DFT results

formula; symmetry; case; method; remark; theoretical smallest direct gap [eV]; lab value
Li₂In₂GeS₆; Cc; geometry: r2SCAN; G0W0@r²SCAN, plus r²SCAN's shift by spin-orbit coupling; -; 3.77; band gap = 3.45 eV
BaMnF4; Cmc21; -; r²SCAN0; -; 6.46; -
Cs2PdSe8; I41/acd; on the r2SCAN+rVV10 structure; G0W0@HSE06; -; 2.56; -
palladium thiophosphate; P3̄m1; -; r²SCAN; -; 1.81; -
LaCuOTe; P4/nmm; -; PBE; -; 1.20; band gap = 2.3 eV (ZrCuSiAs type)
Cs₂ZnGe₃Te₈; P2₁2₁2₁; structure from r2SCAN with the rVV10 vdW correction; r²SCANh; -; 1.21; band gap = 1.07 eV (orthorhombic)
Yb-211 (BaYb₂CuO₅); -; -; r²SCAN; -; 0.30; -
PbCuAsS3; Pmn21; on the r2SCAN structure; HSE06 with spin-orbit coupling; -; 1.28; band gap = 1.33 eV (295 K)
chalcopyrite manganese germanium diarsenide; -; geometry: r2SCAN; B3LYP; -; 2.14; -
Ba₃ThSe₇; Imm2; structure from r2SCAN with the rVV10 vdW correction; DD-RSH-CAM with spin-orbit coupling; -; 2.15; -
SrZrO3; Pnma; on the r2SCAN structure; CAM-B3LYP; -; 8.60; -
HgIn₂Te₄; I4̄2m; structure from r2SCAN with the rVV10 vdW correction; QSGW with the vertex; -; 1.43; band gap = 0.9 eV (defect stannite, single crystal, 300 K, direct, E perpendicular to c, electroreflectance)
tantalum(V) chloride; C2/m; -; PBEsol; -; 2.84; -
rutile manganous fluoride; -; -; PBE0; -; 5.61; band gap = 9.0 eV (rutile)
RbPSe6; Pca21; -; PBE+D3; -; 1.75; -
dodecacalcium hepta-aluminate; I4̄; -; HSEsol; -; 3.27; Ca12Al14O33 (I-43d): band gap = 7.0 eV (stoichiometric insulating C12A7, approximate)
hexagonal lanthanum oxysulphide; -; geometry: r2SCAN; DD-RSH-CAM with spin-orbit coupling; -; 5.13; -
rock-salt AgCl; Fm-3m; -; B3LYP; -; 4.51; smallest direct gap = 5.15 eV (single crystal, direct transition at zone centre)
Na2ZnSn2S6; Fdd2; on the r2SCAN+rVV10 structure; CAM-B3LYP; -; 5.52; band gap = 2.71 eV (orthorhombic)
Dy₄GaSbS₉; Aea2; geometry: r2SCAN; DD-r²SCANH; 4f levels left out; 3.45; band gap = 2.58 eV (orthorhombic)
ZnSc₂S₄ thiospinel; -; -; r²SCANh; -; 1.56; optical gap = 2.1 eV (at 300 K, by optical measurement)
LaSbS₂Br₂; P2₁/c; -; HSE06; -; 3.19; -
CrOCl; Pmmn; -; LDA; -; 1.13; band gap = 2.8 eV (bulk)
K₃Cu₃Th₂S₇; Cmcm; geometry: r2SCAN; DD-r²SCANH with spin-orbit coupling; -; 2.82; optical gap = 2.49 eV (at an unstated temperature, by optical spectroscopy)